How well do first-principles methods describe C6H2CaO4S (Pbcm)?

Volume: calculated: r2SCAN+rVV10 11.73 Å³/atom | expt.: 11.92 Å³/atom (293 K, diffraction)